Within PET-MAD-S 1.6+D3(BJ) (machine-learned potential), ordered Zr<sub>0.5</sub>Ti<sub>0.5</sub>O<sub>2</sub> (Cmmm) is found to have a mean atomic volume of 11.5 Å³/atom. eskolaite (chromium sesquioxide) was studied in GGA-PBEsol, where its mean atomic volume equals 9.3 Å³/atom. Experimentally, it has a volume of 9.65 Å³/atom (diffraction). MgSnO3 (Pm-3m) was studied in GGA-PBEsol, where its mean atomic volume equals 12.7 Å³/atom. Within GGA-PBE, PbZn<sub>4</sub>Se<sub>5</sub> (I4/mmm) (pressure: 1.5 GPa) is found to have a mean atomic volume of 21.3 Å³/atom.